First-principles data

Ga2Co3V (Cmmm) by GGA-PBEsol => total magnetic moment per atom 0.31 μB/atom
CuMn (P4/mmm) by r2SCAN+rVV10 => total magnetic moment per atom 0.00 μB/atom
Rh2Co3 (I4/mmm) by r²SCAN => total magnetic moment per atom 1.40 μB/atom
GdNi2B2C (I4/mmm) by PBEsol+U => total magnetic moment per atom 1.19 μB/atom [measured: saturation moment per atom = 1.2 μB (single crystal, in a saturating field, 1.5 K, extraction magnetometry)]
SnCoAg2S4 (I-42m), (100) in-plane biaxial strain of +1.6%, no out-of-plane cell relaxation by GGA-PBEsol => total magnetic moment per atom 0.00 μB/atom
MoFr2OI5 (I4mm), uniaxial strain ε = -4.5% along [110] by MN15-L (remark: not the ground state) => total magnetic moment per atom 0.11 μB/atom
Co3FeB2 (Fmm2) by WC => total magnetic moment per atom 0.88 μB/atom
Pt2Ta5V (P-4m2) by GGA-PBEsol => total magnetic moment per atom 0.06 μB/atom
Al3CuTi2 (R-3m), (11-20) in-plane biaxial strain of +2.25%, no out-of-plane cell relaxation by r2SCAN+D3(BJ) => total magnetic moment per atom 0.31 μB/atom
MnSr2O3 (Immm) by GGA-PBEsol => total magnetic moment per atom 0.53 μB/atom
VCa2O4 (Fd-3m) by LDA => total magnetic moment per atom 0.14 μB/atom
Cu4CoTa (F-43m), keeping the TaIrCu4 lattice by LDA => total magnetic moment per atom 0.00 μB/atom
CrPbF6 (R-3), keeping the CaCrF6 lattice by vdW-DF-C09 => total magnetic moment per atom 0.25 μB/atom
CoPt2Mg (C2/m) by rev-vdW-DF2 => total magnetic moment per atom 0.52 μB/atom
ScMnPb (P63/mmc) by r²SCAN => total magnetic moment per atom 1.06 μB/atom
Ga3Fe2 (P-3m1) by LDA (VWN) => total magnetic moment per atom 0.75 μB/atom
Au9V2Nb (P-3m1) by PBEsol+SOC (remark: doubtful) => total magnetic moment per atom 0.53 μB/atom
Cs2RuClBr5 (I4mm) by AM05 => total magnetic moment per atom 0.22 μB/atom
BiFeO3 (Pm) by AM05 (remark: not the ground state) => total magnetic moment per atom 0.97 μB/atom [measured: BiFeO3 (perovskite): saturation moment per atom = 0.01 μB (in a saturating field, 5 K, weak ferromagnetism of canted antiferromagnet, epitaxial film, SQUID magnetometry)]
CuCo2Ti3 (P4/mmm), (001) in-plane biaxial strain of +3%, no out-of-plane cell relaxation by GGA-PBEsol => total magnetic moment per atom 0.11 μB/atom
MnRb2I4 (I4/mmm) by HSE => total magnetic moment per atom 0.00 μB/atom
CoFeWSi (F-43m), keeping the NbFeCoSi lattice by r²SCAN => total magnetic moment per atom 0.71 μB/atom
antiperovskite Mn4N (Pm-3m) by HISS => total magnetic moment per atom 3.12 μB/atom [measured: saturation moment per atom = 0.2 μB]
FeLiI4 (I-4) by PBEsol+U (remark: not the ground state) => total magnetic moment per atom 0.83 μB/atom